Computed values

CuAu-type Ga$_{0.5}$In$_{0.5}$P, pressure: 1.5 GPa; r2SCAN0; calculated band gap 2.8 eV [observed: Ga0.5In0.5P (phase not stated) at ambient pressure: band gap = 1.86 eV (lattice-matched to GaAs; varies with ordering)]
InFe$_{2}$GaO$_{6}$ [P-3m1, trigonal], FM state; PBEsol; calculated band gap 0.0 eV
SbAsN$_{2}$, two-dimensional (2D) nanosheet, in-plane ε$_{xx}$ = ε$_{yy}$ = +0.75%; LAK; calculated band gap 2.3 eV
ordered Hg$_{0.25}$Cd$_{0.75}$S [P3m1, trigonal], fixed HgZn$_{3}$S$_{4}$ cell; GLLB-SC; calculated band gap 1.9 eV
double perovskite Cs2InBiBr6 [Fm-3m]; HSE06; calculated band gap 0.7 eV
Sc2YGaN4 [Pmmm]; PBE0; calculated band gap 2.3 eV
NaMnBi [P4/nmm, tetragonal], ε$_{biax}$ = +0.75% in the (110) plane; r2SCAN; calculated band gap 0.8 eV
TiNbGe2Si2 [F222], +2% uniaxial strain along [010], other dimensions held; PBE; calculated band gap 0.0 eV
Na$_{2}$HPO$_{4}$ (disodium phosphate) [P2$_{1}$, monoclinic]; r2SCAN; calculated band gap 5.7 eV
Tl2ClI [R-3m], on the lattice of K2ClI; HSE06@PBE; calculated band gap 2.0 eV
moschelite (mercury(I) iodide) [I4/mmm, tetragonal]; rev-vdW-DF2; calculated band gap 1.2 eV [observed: band gap = 2.37 eV (at 300 K, by optical absorption, on a single crystal)]
tetragonal PTO [P4mm, tetragonal]; HSE06; calculated band gap 2.9 eV
NiCu [P-6m2, hexagonal]; r2SCAN; calculated band gap 0.0 eV
GaAlB2N4 [Cm]; HSE06@PBE; calculated band gap 5.4 eV
Pb$_{2}$AlNbO$_{6}$ [P4/mmm, tetragonal]; HSE06@PBE; calculated band gap 2.5 eV
Mg$_{3}$Cd$_{3}$SeTe$_{5}$ [P3m1, trigonal], applied [11-20]–[1-100] shear of +3%; PBEsol+D3(BJ); calculated band gap 1.0 eV
HfSnS$_{4}$, two-dimensional (2D) nanosheet; HSE06; calculated band gap 1.1 eV
alpha-mercuric sulfide; r2SCAN; calculated band gap 1.6 eV [observed: band gap = 2.0 eV (α (cinnabar, hexagonal))]
ordered Si$_{2.5}$Ge$_{0.5}$N$_{4}$ [Pm, monoclinic], ε$_{biax}$ = +3% in the (001) plane, all other strains zero; GFN1-xTB (tight binding); calculated band gap 3.2 eV
ZrRu$_{2}$N$_{3}$ [P-3m1, trigonal]; PBEsol; calculated band gap 0.0 eV
GeCO$_{4}$ [P2, monoclinic], fixed SiCO$_{4}$ cell; PBE; calculated band gap 4.1 eV
Bi$_{3}$V$_{3}$N$_{8}$ [Pm, monoclinic], uniaxial strain ∥ [100]: -2.4%, transverse dimensions constant; r2SCAN+D3(BJ); calculated band gap 0.4 eV
Tl$_{3}$AsS$_{3}$ [R3m, rhombohedral], applied [0001]–[11-20] shear of +4.5%; GW (G₀W₀@PBE); calculated band gap 1.3 eV
BiGaS$_{3}$ [P2$_{1}$/m, monoclinic]; PBE0@PBE; calculated band gap 2.8 eV
W$_{2}$MoN$_{3}$ [Amm2, orthorhombic]; LDA; calculated band gap 0.0 eV
GeSiN2O [Cm]; HSE06@PBE; calculated band gap 4.9 eV
YInGa$_{2}$O$_{6}$ [Cm, monoclinic], +2.4% axial strain in the [100] direction; PBE; calculated band gap 1.9 eV
Sr$_{2}$PdCdO$_{4}$ [P4/mmm, tetragonal]; PBEsol; calculated band gap 0.0 eV
ordered Hf$_{0.5}$Ti$_{0.5}$O$_{2}$ [I-4m2, tetragonal], ε$_{biax}$ = +1% in the (001) plane; HSE06; calculated band gap 3.7 eV [observed: Hf0.5Ti0.5O2 (orthorhombic, Pbcn): optical gap = 3.42 eV (film, as deposited, indirect allowed transition, XPS Hf:Ti 0.48:0.52, optical absorption)]
YInAl$_{2}$O$_{6}$ [P-3m1, trigonal], fixed ScInAl$_{2}$O$_{6}$ cell; GW (G₀W₀@PBE); calculated band gap 5.0 eV
NbCl4 [C2/m], at 1 GPa; HSE06@PBE; calculated band gap 1.8 eV
ordered Ge$_{0.2}$Si$_{0.8}$ [R3m, rhombohedral], ε$_{biax}$ = -1% in the (10-10) plane; GFN1-xTB (tight binding); calculated band gap 0.3 eV [observed: Ge0.2Si0.8 (alloy, amorphous): optical gap = 1.62 eV (film, hydrogenated (a-Si1-xGex:H), glow discharge)]